Calculated properties

Crystal & Symmetry & Case & expt. & Functional & Remark & Result \\
\hline
magnesium vanadium oxide MgV$_2$O$_6$ & C2/m, monoclinic & W atom occupying a vanadium lattice site & - & r²SCAN, against HSE06's band edges & - & donor level below the CBM 0.99 eV; deepest defect energy level (above the VBM or below the CBM, whichever is closer) 0.99 eV; defect emission peak energy 2.31 eV; classical energy barrier to non-radiative capture at the defect 1.45 eV \\
Ti-Zn-Sn compound Ti$_6$ZnSn & P$\bar{6}$m2, hexagonal & (10$\bar{1}$0) facet & - & r2SCAN & - & surface formation energy 1.71 J/m2 \\
Ca7PbHf12O32 & Cm & - & - & r2SCAN & - & rigidity modulus 52 GPa; Young modulus 137 GPa \\
lithium nickel oxide LiNi$_4$O$_5$ & C2/m, monoclinic & (001) facet & - & r2SCAN & - & work function φ 4.20 eV \\
orthorhombic PdSi & - & - & - & LDA & - & rigidity modulus 71 GPa; Young modulus 188 GPa \\
two-layer pseudowollastonite (CaSiO$_3$) & - & - & density = 2.9 g/cm³ (pseudowollastonite) & r2SCAN & - & crystal density 2.92 g/cm³; energy above the convex hull of competing phases 17 meV/atom; atomisation energy per atom 6.31 eV/atom \\
rhodium indium antimonide RhInSb & F$\bar{4}$3m, cubic & - & - & r2SCAN & - & surface energy for the energetically favored orientation and termination 0.71 J/m2; electron work function for the energetically most favorable surface orientation and termination 4.35 eV \\
orthorhombic Bi$_2$SiO$_5$ & Cmc2$_1$, orthorhombic & - & - & a fit to the RPA's screening (on r²SCAN's bands) & - & range-separation parameter 1.34 Å⁻¹ \\
Mg$_3$Te$_2$Se & Cc, monoclinic & - & - & HSE06 & - & theoretical minimum direct band gap 3.20 eV \\
Ti-V-Mo compound Ti$_3$VMo & P2$_1$/m, monoclinic & (112) facet & - & r2SCAN & - & surface formation energy 2.16 J/m2 \\
ZnIn2GeO6 & R3 & - & - & r2SCAN & - & net magnetic moment μ 0.00 μ_B/atom \\
NiIrO4 & P2/c & - & - & r2SCAN & - & crystal density 8.76 g/cm³; energy above the convex hull of competing phases 50 meV/atom; atomisation energy per atom 4.77 eV/atom; density of states at the Fermi level 0.22 per eV per atom \\
Bi14O20(SO4) & Cm & (20-1) surface & - & r2SCAN & - & surface formation energy 0.33 J/m2 \\
NbS$_3$-I & P$\bar{1}$, triclinic & - & band gap = 1.0 eV (photoconduction edge) & DD-RSH-CAM with spin-orbit coupling & - & theoretical energy band gap 1.10 eV \\
calcium manganese germanide CaMn$_2$Ge$_2$ & I4/mmm, tetragonal & - & - & r2SCAN & - & crystal density 5.19 g/cm³; energy above the convex hull of competing phases -77 meV/atom; atomisation energy per atom 3.78 eV/atom; density of states at the Fermi level 0.25 per eV per atom \\
cadmium tantalum oxide Cd$_4$Ta$_2$O$_9$ & P$\bar{3}$c1, trigonal & - & - & r2SCAN & - & volume per atom 13.0 Å³ per atom \\
LaGeBi & Cmcm, orthorhombic & (151) facet & - & r²SCAN+rVV10 & - & surface formation energy 0.91 J/m2 \\
scandium rhenium oxide Sc$_3$ReO & C2/m, monoclinic & (001) facet & - & r2SCAN & - & work function φ 2.54 eV \\
Hf4TlN2 & Cmcm & - & - & r2SCAN & - & volume per atom 16.0 Å³ per atom \\
Mo5Ge3 & I4/mcm & - & - & r²SCAN, from the Fermi surface & - & average unscreened plasma frequency 3.11 eV \\
ZrTiB4 & P6/mmm & - & - & r²SCAN+rVV10 & - & enthalpy of formation -1.09 eV/atom \\
potassium gadolinium tungsten oxide KGdW$_2$O$_8$ & C2/c, monoclinic & - & - & r²SCAN+U & the magnetic order is undecided & max. atomic moment 6.87 Bohr magnetons; net magnetization 0.00 T; ferromagnetic stabilization energy relative to the lowest competing magnetic order 0.0 meV per magnetic atom \\
barium neodymium indium oxide BaNdInO$_4$ & P2$_1$/c, monoclinic & - & - & r2SCAN & - & bulk modulus B 111 GPa \\
chalcopyrite AgInSe$_2$ & I$\bar{4}$2d, tetragonal & spin-restricted & AgInSe2 (I-42d): volume = 27.27 Å³/atom (diffraction) & r²SCAN+rVV10 & - & volume per atom 27.6 Å³ per atom \\